{"formula": "Al4Fe8Y", "sg": "I4/mmm", "xc": "r²SCAN", "ΔH_f [eV atom⁻¹]": -0.18}
{"formula": "Hf15BaO31", "sg": "P1", "xc": "PBE0", "ΔH_f [eV atom⁻¹]": -3.54}
{"formula": "columbite-type Nb2CaO6", "xc": "HSE06", "ΔH_f [eV atom⁻¹]": -2.97, "experiment": "formation enthalpy = -2664 kJ/mol (powder, 298.15 K)"}
{"formula": "VAlB", "sg": "Cmcm", "xc": "r²SCAN", "ΔH_f [eV atom⁻¹]": -0.58}